Simulation summary

WAu5 (space group No. 189), (0001) biaxial strain, ε = -1.2%; PET-OMAD-S (machine-learned potential); cell volume per atom 16.3 A^3/atom
Li2PtBr6 (space group No. 225); GGA-PBEsol; lowest zone-center optical phonon frequency (negative if imaginary) -171.3 cm-1; Δn (n_e − n_o) 0.000
CaLaY2Te4 (space group No. 74), Imma-type order, 62% pairs of dissimilar atoms; HSE; electronic density of states near the Fermi level (within about 0.4 eV) 0.453 states/eV per atom
CdCO3 (space group No. 167), constrained to the ZnCO3 lattice; AM05; calculated band gap 3.63 eV
RhCu2Al3 (space group No. 164); WC; electronic density of states near the Fermi level (within about 0.2 eV) 0.229 states/eV per atom
Ga2B2As3Sb (space group P3m1); PET-OMat-S (machine-learned potential); polycrystalline shear modulus in the Voigt-Reuss-Hill approximation 30.23 GPa; E_VRH 79.64 GPa; single-crystal elastic constant C11 105.8 GPa; single-crystal elastic constant C12 40.19 GPa; single-crystal elastic constant C13 56.79 GPa; single-crystal elastic constant C33 153.3 GPa
Ti3Te4 (space group C2/m); rSCAN; calculated band gap 0.00 eV
MgPtNiIn (space group F-43m); GGA-PBEsol; lowest zone-center optical phonon frequency (negative if imaginary) 103.9 cm-1
Sr2AlNbO6 (space group Fm-3m), +3.6% uniaxial strain along [111], other dimensions held; GGA-PBEsol (remark: doubtful: the result may have an error that comes from the set-up or the analysis); direction-averaged hole mass m_h (harmonic mean) 1.186 m_e
Nb6AlSn (space group No. 200); GGA-PBEsol; cell volume per atom 17.5 A^3/atom
C40 TiSi2, (10-10) biaxial strain, ε = +2%; MS-B86bl; calculated band gap 0.00 eV; vs observed: unstrained TiSi2 (ε): band gap 0 eV (metallic, no gap)
Li2TaBiO6 (space group No. 146), strained +3% in shear between [0001] and [11-20]; HSE06+BSE; binding energy E_b of the lowest-energy direct exciton 0.453 eV; optical reflectivity at a wavelength of 589 nm 19.07 %; index of refraction n for 589 nm light 2.551
Hf5Au3 (space group P4/mmm); HSE; cell volume per atom 20.2 A^3/atom
SbB3N4 (space group No. 38); r²SCAN; electronic density of states near the Fermi level (within about 0.2 eV) 0.098 states/eV per atom
PuRu3C (space group No. 221); MS-PBEl; cell volume per atom 14.0 A^3/atom
C6H12O6Re2S2 (space group P-1), at 4 GPa; vdW-DF-cx; calculated band gap 1.85 eV
chalcopyrite MgSiP2, -4.5% [110] uniaxial strain; r²SCAN; cell volume per atom 20.5 A^3/atom; vs observed: unstrained MgSiP2 (I-42d): volume 20.65 Å³/atom (diffraction)
C15H26O3S (space group No. 1), at 1.5 GPa; GW (G0W0@HSE06); calculated band gap 7.46 eV
BaSrZr2O6 (space group No. 38), (100) biaxial strain, ε = -1%; HSE06@PBE; calculated band gap 5.12 eV
C6H10S2 (space group P21/c), +1.5% biaxial strain in the (001) plane; HISS; m_e* 0.86 m_e
MgTiHgGa (space group Pmmm); GGA-PBEsol; K_0 93 GPa
Fe5CoNi2 (space group No. 139), +2% (001) biaxial strain, out-of-plane dimension fixed; GGA-PBEsol; mean NN distance 2.481 Å; min. Ni–1NN distance 2.481 Å; longest Ni–X distance (X = first-shell neighbor) 2.504 Å
MgZn3S4 (space group No. 160); evGW0@r²SCAN; calculated band gap 3.90 eV; vs observed: Zn0.75Mg0.25S (alloy, P63mc): band gap 3.95 eV (film, 300 K, optical transmission)
D019 WCo3, AFM, alternating (0001) planes; r²SCAN; magnetic moment per atom 0.00 μB per atom
B2 PdAl, (001) biaxial strain, ε = +0.8%; LAK (remark: doubtful: the k-mesh, or the interpolation on it, may be too coarse); strain energy E_s 0.219 meV per atom; direction-averaged in-plane stress σ_ip (positive for tension) 0.485 GPa
SrPbF6 (space group No. 148); LDA; formation energy from the elements -2.93 eV/atom
CoPt7 (space group No. 225), (001) biaxial strain, ε = -1%; MEAM (force field); strain energy E_s 2.306 meV per atom; direction-averaged in-plane stress σ_ip (positive for tension) -2.581 GPa
CaFeC (space group P4/nmm); r²SCAN; electronic density of states near the Fermi level (within about 0.2 eV) 0.550 states/eV per atom
Pt2AuTe6 (space group No. 162); PET-OMat-S (machine-learned potential); K_0 53 GPa
NOClF4 (space group No. 108), at 1 GPa; PBEsol+D3; direction-averaged hole mass m_h (harmonic mean) 5.570 m_e
La2BiAlO6 (space group I4/m); GGA-PBEsol; optical reflectivity at a wavelength of 589 nm 19.50 %; index of refraction n for 589 nm light 2.581; extinction coefficient κ (λ = 589 nm) 0.000; index of refraction n for 193 nm light 2.305; extinction coefficient κ (λ = 193 nm) 1.519
Mo2VReTe8 (space group No. 44), (010) biaxial strain, ε = +1%; PBEsol+DMFT; max. long-lived d moment (PM state) 0.098 Bohr magnetons; max. instantaneous d moment 1.926 Bohr magnetons